Simulation summary

Calculations on CoNi7Si8 (space group P-1) with r²SCAN+rVV10 yield an elongation of the Wulff polyhedron of 1.13, a flatness of the equilibrium crystal shape of 1.04, an average surface energy of the equilibrium crystal shape of 2.25 J m⁻², an E<sub>f</sub> of a 5 nm nanoparticle of -0.279 eV per atom and a sphericity of the Wulff shape of 0.95.

With HSE06 hybrid DFT, we obtain for Cs<sub>2</sub>Bi<sub>4</sub>Se<sub>7</sub> (space group P2<sub>1</sub>/m, no. 11) a calculated E<sub>g</sub>^dir of 1.25 eV and a calculated fundamental gap including spin–orbit effects of 0.67 eV.

With r²SCAN+rVV10, we obtain for La<sub>5</sub>Pb<sub>4</sub> (space group Pnma, no. 62) (remark: the magnetic order is undecided) a magnetic moment of 0.08 μ_B/atom.

With r2SCAN meta-GGA, we obtain for BaPtZn (space group P6<sub>3</sub>/mmc, no. 194) a G-modulus of 22 GPa and a Young's modulus of 58 GPa.

With a Pourbaix diagram (r²SCAN, with tabulated energies of ions and oxides), we obtain for wolframite-type scandium tantalate (pH: 7) a Pourbaix decomposition energy at pH 7 and 1.23 V of 0.00 eV per atom, a fraction of non-O, non-H atoms dissolved or released as gas at pH 7 and 1.23 V of 0.00 % and a volume of O-bearing solid corrosion products normalized to the volume of material consumed (pH 7, 1.23 V) of 0.0.

Calculations on TiTa<sub>2</sub>W<sub>8</sub> (space group C2/m, no. 12) with r2SCAN meta-GGA yield a volume of 16.2 Å3/atom.

Calculations on Hf<sub>2</sub>CuN (space group Cmcm, no. 63) with DFT (PBEsol) yield a volume of 14.1 Å3/atom.

With GW (G₀W₀@r²SCAN), we obtain for scandium aluminate perovskite (space group Pnma, no. 62) a calculated bandgap energy of 7.70 eV.

With DD-r²SCANH with spin-orbit coupling, we obtain for LaSnSe<sub>3</sub> (space group P2<sub>1</sub>/c, no. 14) a calculated bandgap energy of 1.95 eV.

With r2SCAN meta-GGA, we obtain for the UCo<sub>4</sub>B (21-30) surface (space group P6/mmm, no. 191) a specific surface energy of 2.44 J m⁻².

Calculations on Y<sub>4</sub>Al<sub>2</sub>N (space group I4/mmm, no. 139) with r²SCAN+rVV10 yield a K<sub>0</sub> of 71 GPa.

With the study of a defect in HSE06 (with r²SCAN's lattice and size correction), we obtain for a Be antisite on the Si site in Be<sub>2</sub>GeSiN<sub>4</sub> (space group I-4, no. 82) a HSE06 donor ionization energy of 3.87 eV, a HSE06 defect acceptor level above the VBM of 1.32 eV and a HSE06-calculated depth ΔE of the deepest defect level from the closer of E<sub>c</sub> and E<sub>v</sub> of 1.63 eV.